Simulation summary

Formula  Space group  Case  Theory  Remark  Result  measured
C<sub>3</sub>Si<sub>2</sub>  R3m  -  GGA-PBEsol  -  lattice parameter a 2.991 Å; lattice parameter c 37.52 Å; D<sub>calc</sub> 3.160 g/cm^3; average nearest-neighbour interatomic distance 1.732 Å; shortest center-to-vertex distance in the C coordination polyhedron 1.530 Å; maximum first-shell bond length around carbon 1.883 Å  -
HfZr2SnO8  P-4m2  -  GGA-PBEsol  -  D<sub>calc</sub> 7.534 g/cm^3; average nearest-neighbour interatomic distance 2.054 Å; lattice parameter a 3.574 Å; lattice parameter c 10.48 Å; ⟨d<sub>NN</sub>⟩ (Sn site, 4-fold coordination) 2.059 Å  -
ordered Hf<sub>0.5</sub>Ti<sub>0.5</sub>NbSi<sub>2</sub>  Pm  -  PET-OMat-S (machine-learned potential)  -  lowest optical phonon frequency at Γ (imaginary shown as negative) 137.7 cm^-1  -
alpha-Ti  -  -  r²SCAN  -  DOS within ~0.2 eV of E<sub>F</sub> 0.901 states/eV per atom; average v<sub>F</sub> 3.160 10⁵ m/s; arithmetic mean of the Voigt and Reuss shear moduli 51.72 GPa; Young's modulus (Voigt–Reuss–Hill average) 135.3 GPa; c<sub>11</sub> 186.9 GPa; c<sub>12</sub> 90.47 GPa  shear modulus 43.8 GPa (293 K), Young's modulus 107 GPa (>99% pure), C11 160 GPa (single crystal), C12 92 GPa (α, hexagonal close-packed, single crystal, 298 K, adiabatic)
VOCl  -  sheet  r²SCAN  -  CBM depth below vacuum 5.56 eV  -
Ba2CuS3  P-6  -  GGA-PBE  -  cell volume per atom 35.5 Å³/atom  -
B<sub>4</sub>Mn<sub>3</sub>W<sub>3</sub>  Amm2  +3% uniaxial strain along [001], other dimensions held  optB86b-vdW  -  net magnetization 0.52 μB/atom  -
SnGe3Te4  Cm  +1.2% biaxial strain in the (001) plane  SCAN  -  strain energy 1.443 meV/atom; mean in-plane stress σ<sub>∥</sub> (positive = tensile) 0.688 GPa  -
NbO<sub>5</sub>Ta  Pmn2<sub>1</sub>  +0.5% uniaxial strain along [010]  LDA  -  lattice parameter a 3.809 Å; b lattice parameter 3.887 Å; lattice parameter c 12.88 Å; D<sub>calc</sub> 6.160 g/cm^3; average nearest-neighbour interatomic distance 1.882 Å; shortest center-to-vertex distance in the Nb coordination polyhedron 1.807 Å  -
NiV<sub>2</sub>  Fm-3m  -  PET-OMat-S (machine-learned potential)  without LO-TO splitting  highest-frequency Γ mode without LO–TO splitting 226 cm^-1  -
W2MoGe2Si4  Cm  -  GGA-PBE  -  enthalpy of formation -0.24 eV/atom  -
Br<sub>3</sub>CsV  P6<sub>3</sub>/mmc  +4.5% biaxial strain in the (10-10) plane  SevenNet-l3i5 (machine-learned potential)  not the ground state  cell volume per atom 36.4 Å³/atom  unstrained Br3CsV (P63/mmc): volume 31.36 Å³/atom (diffraction)
rock-salt PSn  -  -4.5% uniaxial strain along [001]  r²SCAN  -  lowest optical phonon frequency at Γ (imaginary shown as negative) 36.76 cm^-1  -
In4NAs3  Pmm2  -2% biaxial strain in the (010) plane  GGA-PBE  -  calculated band-gap energy 0.00 eV  -
Co<sub>6</sub>Ga<sub>2</sub>Mn<sub>3</sub>Si  P-3m1  -  LDA  -  DOS within ~0.4 eV of E<sub>F</sub> 0.561 states/eV per atom; largest atomic spin magnetic moment 2.598 μ_B  -
NbSiC2  P3m1  -  PET-OMat-S (machine-learned potential)  -  lowest optical phonon frequency at Γ (imaginary shown as negative) 65.72 cm^-1  -